Ga2O3 (Ia-3)
functional: DFT-PBEsol
remark: without LO-TO splitting
top zone-centre optical mode: 695 cm^-1
experiment: Ga2O3 (monoclinic beta, C2/m): highest zone-centre phonon 766.7 cm⁻¹ (single crystal, 300 K, Raman scattering)

IrAsTe (Pmn21), +1% biaxial strain in the (100) plane
functional: DFT-r2SCAN
E(ε) − E(0): 3.583 meV/atom
avg. in-plane stress (+ = tension): 2.735 GPa

L12 TiPd3 (Pm-3m), -0.75% biaxial strain in the (111) plane
functional: HISS
lowest optical phonon frequency at Γ (imaginary shown as negative): 124.7 cm^-1

InAl3AsSb3 (Cm, No. 8), +1% biaxial strain in the (001) plane
functional: DFT-r2SCAN
lowest optical phonon frequency at Γ (imaginary shown as negative): 43.90 cm^-1

AgZnSO4F (C2/c, No. 15), on the lattice of NaZnSO4F
functional: DFT-PBEsol
remark: without LO-TO splitting
top zone-centre optical mode: 1088 cm^-1

Cd3Zn2Se2Te3 (Imm2, No. 44), +2% biaxial strain in the (010) plane, other dimensions held
functional: DFT-HSE06
remark: without LO-TO splitting
top zone-centre optical mode: 190 cm^-1

LiBaInSb2 (I-4m2, No. 119)
functional: LAK
remark: doubtful: it includes the strain energy of another functional's geometry
formation energy per atom: -0.73 eV per atom

Ti3InO (Cmmm)
functional: DFT-r2SCAN
crystallographic density D_x: 5.998 g/cm^3
mean nearest-neighbour (NN) spacing: 2.233 Å
a-axis length: 8.516 Å
lattice constant b: 11.40 Å
lattice parameter c: 3.129 Å
⟨d⟩ from the O site to its 6 NNs: 2.081 Å

lithium aluminum selenide (I-42d, No. 122), on the lattice of LiAlS2
functional: DFT-PBEsol
calculated E_gap: 2.40 eV
experiment: unstrained LiAlSe2 (Pna21): band gap 3.6 eV (powder, optical band gap)

NaLiIn2Te4 (I-4), +4.5% shear strain between [001] and [100]
functional: DFT-PBEsol
E(ε) − E(0): 2.353 meV/atom
τ_shear: 0.479 GPa

La2YTi (Pmmm)
functional: DFT-r2SCAN
crystallographic density D_x: 5.681 g/cm^3
mean nearest-neighbour (NN) spacing: 3.360 Å
a-axis length: 3.571 Å
lattice constant b: 3.580 Å
lattice parameter c: 9.479 Å
⟨d⟩ from the Ti site to its 12 NNs: 3.385 Å

RhCo3Pt2 (P2/m, No. 10)
functional: DFT-PBEsol
crystallographic density D_x: 14.59 g/cm^3
mean nearest-neighbour (NN) spacing: 2.594 Å
a-axis length: 4.495 Å
lattice constant b: 2.642 Å
lattice parameter c: 6.424 Å
lattice angle β of the conventional cell: 91.69 degrees

TiMo2Si2C5 (R3m)
functional: DFT-r2SCAN
a-axis length: 3.169 Å
lattice parameter c: 40.69 Å
crystallographic density D_x: 5.012 g/cm^3
mean nearest-neighbour (NN) spacing: 1.940 Å
minimum distance from Ti to its nearest neighbors: 1.975 Å
maximum distance from Ti to its first-shell neighbors: 2.115 Å

Al6P5As (P-4m2, No. 115)
functional: SOGGA11
atomic volume: 20.8 Å³ per atom

BSi2As (I-42d, No. 122), -0.75% biaxial strain in the (001) plane
functional: r2SCAN+D3(BJ)
E(ε) − E(0): 1.372 meV/atom
avg. in-plane stress (+ = tension): -1.848 GPa

MoRhPt (I4mm)
functional: DFT-PBEsol
remark: without LO-TO splitting
top zone-centre optical mode: 253 cm^-1

MgZnSSe (Pmm2), -1% biaxial strain in the (001) plane
functional: AM05
calculated lowest direct band-gap energy E_dir: 2.069 eV

Ba2AuCuAl6 (R-3m, No. 166)
functional: r2SCAN+rVV10+SOC
formation energy per atom: -0.29 eV per atom

AgAuCdSiS4 (I-4, No. 82)
functional: AK13
electron band mass: 0.30 mₑ

Ca6ZrSe2S6 (Fm-3m)
functional: DFT-HSE06
remark: without LO-TO splitting
top zone-centre optical mode: 304 cm^-1

Cs2Li3At5 (C2/m), +3.6% biaxial strain in the (100) plane, other dimensions held
functional: DFT-HSE06
remark: without LO-TO splitting
top zone-centre optical mode: 272 cm^-1

IrAlO4 (I4_1md, No. 109)
functional: DFT-HSE06
formation energy per atom: -1.65 eV per atom

YPt3P (P4mm, No. 99)
functional: PBEsol+SOC
density of electronic states g(E) within roughly 0.2 eV on either side of the Fermi level: 0.477 states/eV per atom

Cd5Cu (P-3m1, No. 164)
functional: PET-MAD-S 1.6 (machine-learned potential)
formation energy per atom: 0.05 eV per atom

NiCu3In2 (P-3m1), +2.4% biaxial strain in the (10-10) plane
functional: DFT-r2SCAN
lowest optical phonon frequency at Γ (imaginary shown as negative): 72.76 cm^-1

Pt4AlGa3Ge4 (P-43m, No. 215), +2% uniaxial strain along [001]
functional: vdW-DF2
density of electronic states g(E) within roughly 0.4 eV on either side of the Fermi level: 0.399 states/eV per atom
E(ε) − E(0): 1.108 meV/atom
longitudinal stress in uniaxial tension (+) or compression (−): 0.868 GPa

Cs2Co4Se3S (Amm2)
functional: DFT-r2SCAN
total magnetic moment per atom: 1.00 μB per atom

PtAg3 (Pm-3m), +1% uniaxial strain along [111]
functional: HSEsol
calculated E_gap: 0.00 eV

TaTiMoRh (P4mm, No. 99)
functional: optB88-vdW
formation energy per atom: -0.46 eV per atom

KNa2AuS2 (Pnnm, No. 58)
functional: DFT-PBEsol
G_H: 6.54 GPa
Hill-averaged Young's modulus: 17.20 GPa
Hill-averaged Poisson ratio: 0.314
isotropic aggregate V_P: 2.645 km/s
S-wave velocity of the polycrystalline material: 1.377 km/s

ZnN6 (P2_1/c, No. 14), -1.5% uniaxial strain along [010]
functional: r2SCAN+D3(BJ)-ATM
E(ε) − E(0): 0.221 meV/atom
longitudinal stress in uniaxial tension (+) or compression (−): -0.363 GPa

SrCdCu4O6 (Pmm2, No. 25)
functional: DFT-r2SCAN
calculated E_gap: 0.00 eV